First-principles data

Al5As3S3 (space group Pmm2); HSEsol (remark: without LO-TO splitting); ω_max(Γ): 525 cm^-1
lithium ditungstate (space group P-1); hybrid DFT (HSE06) (remark: without LO-TO splitting); ω_max(Γ): 1010 cm^-1 [measured: highest zone-centre phonon 966 cm⁻¹ (powder, Raman spectroscopy)]